Cd2CuGaTe4 (space group I-4), carriers: holes; DFT-HSE06; hole mass m_h along the lowest-mass direction with the HSE06 hybrid functional 0.45 m_e; HSE06 hole effective mass along the heaviest direction 0.47 m_e; assured hole density-of-states effective mass (HSE06) 0.69 m_e; p-type Fermi surface complexity factor calculated with the HSE06 hybrid functional 1.8; assured HSE06 complexity factor for holes 1.8; minimum same-k energy spacing between the topmost valence band and the next near the valence band maximum in HSE06 0.00 eV
Cd3Te4Zn (space group I-42m), V_{Zn}^{0} defect, Zn-rich limit; r2SCAN+rVV10; formation energy E_f 2.65 eV
HfBi (space group Cmcm); DFT-r2SCAN; surface energy γ of the lowest-energy face in its most stable termination 0.57 J/m^2; work function of the most stable termination of the lowest-energy surface 4.49 eV
Cd2CuInSe4 (space group Cm), (010) surface; r2SCAN+rVV10; E_surf 0.46 J/m^2
PdTi2W (space group P4/mmm), He_{i} defect; DFT-r2SCAN (remark: in a cell of 16 atoms); binding energy E_b of one inserted He atom -3.01 eV; V(host + one He atom) − V(host) 7.2 Å3
Au3Ba3Zn (space group Imm2); DFT-r2SCAN; total magnetic moment per atom 0.00 Bohr magnetons per atom
Sc2NiIn2Sn4 (space group Cmmm); r2SCAN+rVV10; average volume per atom 21.9 Å³/atom
ZnMnO(PO4) (space group C2/c); r2SCAN+U; formation enthalpy -2.19 eV/atom
Cu2ScTe3 (space group C2/m); DFT-r2SCAN; shear modulus of elasticity 19 GPa; E-modulus 49 GPa
zincblende MgSe; DD-RSH-CAM; computed DD-RSH-CAM band gap 4.55 eV; vs observed: band gap = 4.05 eV (zinc blende, 300 K)
O7Pb2Tb2 (space group Fd-3m); r2SCAN+rVV10 (remark: 4f moments left out); total magnetic moment per atom 0.00 Bohr magnetons per atom
GeHf2 (space group P-62m); DFT-r2SCAN; formation enthalpy -0.67 eV/atom
AlCuSeTe (space group Cc); DFT-r2SCAN; total magnetic moment per atom 0.00 Bohr magnetons per atom
MgHgSe2 (space group Pmn21); DD-RSH-CAM; computed DD-RSH-CAM band gap 1.78 eV
Pd7Ti3 (space group C2/m), (110) surface; DFT-r2SCAN; workfunction 4.48 eV
MgHgTe2 (space group R3m), interstitial Cu; a hydrogen-like model (on r2SCAN+rVV10's band mass) (remark: a hydrogen-like estimate); donor ionisation energy (E_C − E_D) 0.01 eV; distance of the deepest charge transition level from the closer band edge 0.01 eV
K2O3Zn2 (space group P21/c), Ag_{i} defect; r2SCAN, against HSE06's band edges; distance of the deepest charge transition level from the closer band edge 0.06 eV
BiInK2 (space group Pbcm), (021) surface; r2SCAN+rVV10; E_surf 0.36 J/m^2
Ag7Pd (space group Fm-3m); r2SCAN+rVV10; shear modulus of elasticity 38 GPa; E-modulus 104 GPa
GeLu3Se2 (space group Immm); r2SCAN+rVV10; K_0 84 GPa
SbSc2Te (space group R-3m), (10-14) surface; DFT-r2SCAN; r2SCAN-calculated energy of nondissociative adsorption of NH3 -1.08 eV
Ba3Ga2O6 (space group I4/mmm), (001) surface; DD-RSH-CAM, as a correction to r2SCAN; EA (DD-RSH-CAM) 1.64 eV; IP (DD-RSH-CAM, most stable surface) 5.38 eV
antiperovskite Co3NZn, (111) surface, slab: large; DFT-r2SCAN; sulfur adsorption energy calculated with the r²SCAN functional -2.218 eV
B4W (space group P63/mmc); r2SCAN+rVV10; shear modulus of elasticity 232 GPa; E-modulus 556 GPa
monazite-type LaAsO4 (space group P21/c); DFT-HSE06; computed smallest valence-to-conduction band separation at the same k-point 6.51 eV; computed band-gap energy (incl. SOC) 6.41 eV; calculated density 5.53 g/cm3; decomposition energy (negative if stable) -168 meV atom⁻¹
H4I3NPb (space group Pnma); r2SCAN+rVV10; average volume per atom 23.3 Å³/atom; vs observed: volume = 23.46 Å³/atom (293 K, diffraction)
NiO4W (space group Cmmm), (010) surface; DFT-r2SCAN; E_surf 0.36 J/m^2
FNb2NdO6 (space group Imma); r2SCAN+rVV10 (remark: 4f moments left out); total magnetic moment per atom 0.00 Bohr magnetons per atom
La2Ni3 (space group Cmce); DFT-r2SCAN; total magnetic moment per atom 0.00 Bohr magnetons per atom
Cd3O6U (space group P21/c); DFT-r2SCAN; total magnetic moment per atom 0.00 Bohr magnetons per atom
zincospiroffite (O8Te3Zn2); r2SCAN+rVV10; formation enthalpy -1.33 eV/atom; vs observed: formation enthalpy = -1722 kJ/mol, or -1.373 eV/atom (powder, 298.15 K, acid-solution calorimetry in 5 N HCl)
Si4Y5 (space group P41212); DFT-r2SCAN; average volume per atom 23.4 Å³/atom